Computed values

r2SCAN+rVV10 run on C₃H₃O₃F₄ in C2/c finished: mean atomic volume = 10.1 Å³/atom; vs lab value: volume = 11.06 Å³/atom (293 K, diffraction)